Co1 H5 Sr2 (#107) by DFT-r2SCAN => volume 12.8 Å³/atom
Ca1 Na2 Sb2 (#127) by r2SCAN+rVV10 => calculated band gap 0.08 eV
Ag1 At4 Cs2 Fr1 (#119) by r2SCAN+rVV10 => calculated band gap 2.49 eV
Ba2 Ce1 O6 Ta1 (#12) by r2SCAN+U => density 7.19 g/cm³, energy above competing phases -46 meV/atom
Ge1 Mn2 Ni1 O6 (#148) by r2SCAN+rVV10 => largest atomic moment 3.96 μB, magnetisation 0.00 T, lead of parallel spins over the best other order -73 meV per magnetic atom
BaSr3SiI4 (C2/m) by DFT-r2SCAN => calculated band gap 0.66 eV
RhH2 (Fm-3m) by r2SCANh => volume 6.7 Å³/atom
Li2 S4 Si1 Sr1 (#121) by r2SCANh => calculated band gap 3.81 eV [experiment: band gap 3.94 eV (powder, 295 K, diffuse reflectance)]
KGdRu4P4 (P4/mmm) by DFT-r2SCAN => volume 18.1 Å³/atom
Mn2 O4 Si1 (#122) by DFT-r2SCAN => density 3.92 g/cm³, energy above competing phases -15 meV/atom, cohesive energy 5.63 eV/atom [experiment: Mn2 O4 Si1 (orthorhombic, Pnma): density 4.11 g/cm³ (298 K)]
K2Zr(BO3)2 (R-3m) by DFT-HSE06 => calculated least direct gap 5.30 eV
suredaite (PbSnS3) by r2SCAN+rVV10 => density 5.71 g/cm³, cohesive energy 3.72 eV/atom [experiment: density 5.96 g/cm³ (orthorhombic)]
Mg1 Ni1 Zr1 (#127) by DFT-r2SCAN => formation energy -0.23 eV/atom
Cu1 Fe3 O6 (#8) by DFT-r2SCAN => density 5.08 g/cm³, energy above competing phases 56 meV/atom, cohesive energy 4.86 eV/atom
Mg3 S4 Zn1 (#65) by DFT-HSE06 => calculated band gap 2.32 eV
Sc5NiPb3 (P63/mcm) by DFT-r2SCAN => formation energy -0.56 eV/atom
Hf1 N1 Na1 O1 (#160) by DFT-r2SCAN => volume 12.5 Å³/atom
Co1 F6 H3 (#2) by r2SCAN+U => formation energy -1.81 eV/atom
Cu1 La1 Se2 (#14) by r2SCAN+rVV10 => calculated band gap 1.17 eV
CaIBr (I4/m) by r2SCAN+rVV10 => magnetic moment 0.00 μB/atom
NpOF2 (P63mc) by r2SCAN+rVV10 => largest atomic moment 2.62 μB, magnetisation 0.74 T, lead of parallel spins over the best other order 1 meV per magnetic atom
Cu1 Pt2 Sc1 (#225) by DFT-r2SCAN => calculated band gap 0.00 eV
Cr1 Cs4 Pt1 Se4 (#4) by DFT-PBE => largest atomic moment 3.38 μB, magnetisation 0.00 T, lead of parallel spins over the best other order -9 meV per magnetic atom
Co1 Cs1 F6 K2 (#2) by r2SCAN+U => volume 17.3 Å³/atom